Calculations on InGaSe2 [R3m] (+3.6% uniaxial strain along [11-20]) with HSE06@PBE yield a calculated minimum vertical band gap of 0.496 eV.
With PBE, we obtain for Cu2S2Tl [#139] a ρλ figure of merit for c-axis transport of 53.12 10⁻¹⁶ Ω m².
Calculations on HfO8SiSn2 [#47] (+2% (001) biaxial strain) with HSE06@PBE yield a calculated energy gap of 3.20 eV.
Calculations on GeO7Sc2Si [#8] with r2SCAN yield an effective mass of electrons of 2.17 m₀.
With LDA, we obtain for SnC7 [P-43m] a hole eff. mass (directional harmonic avg.) of 0.373 m₀.
With PBE, we obtain for ordered In0.5Ga0.5Sb [#166] a minimum optical phonon frequency ω_min at the Γ point (imaginary modes negative) of 60.91 cm⁻¹.
With LDA, we obtain for WMo3S8 [P-6m2] (+2% biaxial strain in the (0001) plane) a hole eff. mass (directional harmonic avg.) of 0.625 m₀.
Calculations on 2H-Se2W [#194] (+1.6% (0001) biaxial strain) with GFN1-xTB (tight binding) yield a mean atomic volume of 19.4 Å3/atom. As measured, unstrained Se2W (P63/mmc) has a volume of 20.26 Å³/atom (diffraction).
With PBE+D3(BJ), we obtain for 1T-Se2Sn (+3% (0001) biaxial strain) a unit-cell parameter a of 3.957 angstrom, a c of 5.762 angstrom, a mass density of 5.880 g/cc, a mean nearest-neighbour distance of 2.764 angstrom, a shortest Se–neighbor distance in the first coordination shell of 2.764 angstrom and a longest Se bond length in the first coordination shell of 2.764 angstrom. Experiment gives unstrained Se2Sn (P-3m1) a = 3.81, c = 6.14 Å (single crystal). Experiment gives unstrained Se2Sn (trigonal, P-3m1) a density of 6.01 g/cm³.
Calculations on TaNi3Cu3Ga [Pmmm] (at 8 GPa) with optB88-vdW yield a mean atomic volume of 12.1 Å3/atom.
With LAK, we obtain for ordered W0.5Mo0.5N [#25] (+2.25% shear deformation between [010] and [100]) an average DOS within approximately ±0.2 eV of the Fermi level of 0.504 states/eV per atom and an average band velocity magnitude at EF of 5.710 10⁵ m/s.
Calculations on Sr3Zr2RuO9 [P4/mmm] with MACE-MPA-0 (machine-learned potential) yield a minimum optical phonon frequency ω_min at the Γ point (imaginary modes negative) of -78.14 cm⁻¹.
With PBE, we obtain for Mg2Cd2Se3Te [P3m1] a unit-cell parameter a of 4.405 angstrom, a c of 14.31 angstrom, a mass density of 4.405 g/cc, a mean nearest-neighbour distance of 2.651 angstrom, a shortest Te–neighbor distance in the first coordination shell of 2.758 angstrom and a longest Te bond length in the first coordination shell of 2.858 angstrom.
With r2SCAN+D4, we obtain for CO4Si [#4] (+0.8% (010) biaxial strain) a calculated minimum vertical band gap of 7.289 eV.
Calculations on ordered Ga1.5Al0.5O3 [#8] (-0.5% (001) biaxial strain) with PBEsol yield a hole eff. mass (directional harmonic avg.) of 3.073 m₀, a strain energy per atom of 0.630 meV/atom and a mean in-plane stress (negative in compression) of -1.653 GPa.
Calculations on In2Ga2AlN5 [R3m] (+1% uniaxial strain along [11-20]) with PET-OMat-S (machine-learned potential) yield a strain energy per atom of 0.890 meV/atom and a uniaxial stress σ (positive in tension) of 2.615 GPa.
With PBE, we obtain for LuInGa2O6 [P-3m1] (-2% biaxial strain in the (0001) plane) a calculated minimum vertical band gap of 1.773 eV.
With PBEsol, we obtain for Fe4ScTa [#187] (ferromagnetic order) a formation energy from the elements of -0.25 eV atom⁻¹.
Calculations on Ag5MnV [#8] (+1.12% shear deformation between [010] and [001]) with PBEsol (remark: not the ground state) yield a mean nearest-neighbour distance of 2.789 angstrom, a shortest V–neighbor distance in the first coordination shell of 2.785 angstrom and a longest V bond length in the first coordination shell of 2.908 angstrom.
With PBE+D3(BJ), we obtain for ordered WS1.5Se0.5 [#156] (at 3 GPa) a mean atomic volume of 17.2 Å3/atom.
With PBEsol, we obtain for MgRuO3 [R-3] (on the lattice of MgFeO3) a mean nearest-neighbour distance of 1.927 angstrom and an average distance from the Ru site to its 6 nearest neighbors of 1.965 angstrom.
With r2SCAN, we obtain for CoLiOSe [#160] (at 1.5 GPa) a calculated energy gap of 1.08 eV.
Calculations on Cd3Mn2Te5 [#166] (ferromagnetic order) with HSE06 yield a calculated energy gap of 0.00 eV.
With PET-OMat-S (machine-learned potential), we obtain for MgAl2CGe [P3m1] (-1.2% uniaxial strain along [0001]) a mean atomic volume of 15.6 Å3/atom.
Calculations on TaAs [I41md] with SevenNet-l3i5 (machine-learned potential) yield a mean atomic volume of 17.7 Å3/atom.
Calculations on NaCr2O4 [Imma] with PBEsol (remark: not the ground state) yield a mass density of 4.222 g/cc, a mean nearest-neighbour distance of 1.976 angstrom, a unit-cell parameter a of 6.019 angstrom, a cell length b of 6.020 angstrom, a c of 8.292 angstrom and an average distance from the Cr site to its 6 nearest neighbors of 1.956 angstrom.
Calculations on LaMg7 [#123] (-2% (001) biaxial strain) with PBEsol yield a mean atomic volume of 24.2 Å3/atom.
With PW91, we obtain for ordered BaHf0.5Ti0.5Se3 [#25] (remark: doubtful) an average DOS within approximately ±0.2 eV of the Fermi level of 0.100 states/eV per atom.
With PBE, we obtain for Ir2NbO8Ru [#65] a mean atomic volume of 11.2 Å3/atom.
Calculations on N6Sc5Y [#47] (ε_biax = -3% in the (001) plane, all other strains zero) with PBEsol yield a strain energy per atom of 36.89 meV/atom and a mean in-plane stress (negative in compression) of -17.59 GPa.
With PBE, we obtain for h-BaO3Ti (ε_biax = -3% in the (0001) plane, all other strains zero) a mean in-plane stress (negative in compression) of -11.73 GPa.
Calculations on a two-dimensional crystal of ordered InSe0.5S0.5 with PBE yield an effective mass of electrons of 0.21 m₀.